With HISS, we obtain for cubic VMo (Pm-3m) ((1,1) superlattice) a density of states within about 0.4 eV of the Fermi energy of 0.694 states/eV per atom.
With PBEsol, we obtain for PdAu5 (Cmmm) a density of states within about 0.2 eV of the Fermi energy of 0.319 states/eV per atom.
With PBEsol+DMFT, we obtain for tetragonal MgFePt2 (P4/mmm) (+0.5% biaxial strain parallel to (001)) a largest long-lived d-shell local moment in the paramagnetic state of 2.812 μB and a max. instantaneous d moment of 2.960 μB.
With PBEsol, we obtain for PbGe2S6 (Fdd2) a crystallographic density D_x of 3.712 g/cm³, a mean distance to the closest neighbouring atom of 2.264 Å, a lattice constant a of 11.26 Å, a b-axis lattice constant of 24.71 Å and a c-axis length of 7.011 Å.
Calculations on tetragonal MgTl2SiSe4 (I-42m) with PBEsol yield an electron effective mass of 0.28 m_e.
Calculations on trigonal CsK2Br3 (P-3m1) with SevenNet-l3i5 (machine-learned potential) yield an atomic volume of 42 Å³ per atom.
Calculations on Ge3SiO8 (Pmmm) with HSE06 yield a calculated VBM–CBM gap of 4.4 eV.
Calculations on rhombohedral InAl4P5 (R3m) (under an applied pressure of 4.5 GPa) with r2SCAN yield a softest optical mode frequency at q = 0 (negative if unstable) of 51.69 cm^-1.
Calculations on tetragonal Sr2GaNbO6 (I4/m) with PBEsol yield an atomic volume of 12 Å³ per atom.
With HSE06, we obtain for ReMoB2 (Amm2) a S-wave velocity of the polycrystalline material of 3.732 km/s and a θ_D from elastic constants of 575.3 K.
Calculations on monoclinic Zn3PI3 (Pm) (-3.6% strain along [100], no Poisson relaxation) with PBEsol yield an energy relative to the unstrained structure of 8.097 meV/atom and a σ (uniaxial, tension positive) of -2.588 GPa.
Calculations on orthorhombic Pt5Cu (Amm2) with HSE06 yield an atomic volume of 15 Å³ per atom.
Calculations on CdSn2As2 (R-3m) (+1.5% shear strain between [11-20] and [1-100]) with PBEsol yield a softest optical mode frequency at q = 0 (negative if unstable) of 62.63 cm^-1.
Calculations on monoclinic Cd2Pb2PSb3 (C2) with r2SCAN yield a crystallographic density D_x of 6.327 g/cm³, a mean distance to the closest neighbouring atom of 2.690 Å, a lattice constant a of 14.39 Å, a b-axis lattice constant of 6.514 Å, a c-axis length of 6.443 Å and a conventional-cell β of 115.8 °.
Calculations on monoclinic Ti10CdIn (C2/m) (uniaxial [100] strain of -1%) with r2SCAN yield a softest optical mode frequency at q = 0 (negative if unstable) of 75.43 cm^-1.
With LDA, we obtain for rhombohedral NaLiSn2I6 (R3) a calculated minimum direct band gap of 1.598 eV.
Calculations on tetragonal AuAg3 (I4/mmm) (-3% biaxial strain parallel to (001)) with r2SCAN+D3(BJ)-ATM yield an atomic volume of 17 Å³ per atom.
Calculations on orthorhombic Al4As3Sb (Pmm2) with PET-OMAD-S (machine-learned potential) yield a θ_D from elastic constants of 338.0 K.
Calculations on wurtzite zinc telluride (P6_3mc) (+1% biaxial strain parallel to (11-20)) with HSE06 yield an atomic volume of 29 Å³ per atom. In experiments on unstrained ZnTe (P63mc), the volume is 27.59 Å³/atom (diffraction).
Calculations on BeAg2SiTe4 (I-42m) with PBEsol yield a ΔE_f of -0.1 eV atom⁻¹.
With LDA, we obtain for cubic HfZr3C (Pm-3m) (keeping the HfZr3O lattice) a density of states within about 0.2 eV of the Fermi energy of 0.976 states/eV per atom.
Calculations on tetragonal Sc3CuNi2 (P4/mmm) with MACE-MPA-0 (machine-learned potential) yield a C44 of 42.12 GPa, a Poisson's ratio ν_H in the Hill approximation of 0.303, a polycrystalline longitudinal elastic wave velocity v_l of 5.471 km/s, a S-wave velocity of the polycrystalline material of 2.907 km/s and a θ_D from elastic constants of 380.6 K.
With r2SCAN+rVV10, we obtain for rhombohedral GeSc2STe3 (R3m) (+0.5% biaxial strain parallel to (0001)) a density of states within about 0.2 eV of the Fermi energy of 0.247 states/eV per atom, an energy relative to the unstrained structure of 0.446 meV/atom and a direction-averaged in-plane stress σ_ip (positive for tension) of 0.540 GPa.
Calculations on cubic La2NiZn (Fm-3m) with PBEsol yield a calculated VBM–CBM gap of 0.0 eV.
With HSE06, we obtain for tetragonal In2S2Te (I4_1md) a calculated VBM–CBM gap of 2.5 eV.
Calculations on monoclinic Mg2CaI6 (C2/m) with PET-OMat-S+D3(BJ) (machine-learned potential) yield a ΔE_f of -1.6 eV atom⁻¹.
With ωB97X, we obtain for tetragonal Pb6CdSe7 (I4/mmm) (remark: doubtful: the k-mesh, or the interpolation on it, may be too coarse) a calculated minimum direct band gap of 7.650 eV.
Calculations on rhombohedral copper indium sulfide (R3m) with r2SCAN yield an E − E(I-42d) of 72.82 meV/atom.
Calculations on MoRu4Al3 (P4/mmm) with r2SCAN yield a phonon-limited basal-plane resistivity at room temperature of 9.736 μΩ cm, a phonon-induced electrical resistivity in the c direction at room temperature of 14.50 μΩ cm, a dimensionless electron–phonon coupling λ_el-ph of 0.194 and an electron MFP at room temperature of 17.80 nm.
Calculations on trigonal AgLi2LaP2 (P-3m1) with HSE06 yield a lattice constant a of 4.270 Å, a c-axis length of 6.878 Å, a crystallographic density D_x of 4.933 g/cm³, a mean distance to the closest neighbouring atom of 2.656 Å, a shortest bond length from P to its first coordination sphere of 2.565 Å and a maximum distance from P to its first-shell neighbors of 3.030 Å.
With PBEsol, we obtain for tetragonal Na3Au2I (P4/mmm) an atomic volume of 24 Å³ per atom.
With HSE06, we obtain for trigonal Ga5Al3N7As (P3m1) a calculated VBM–CBM gap of 0.0 eV.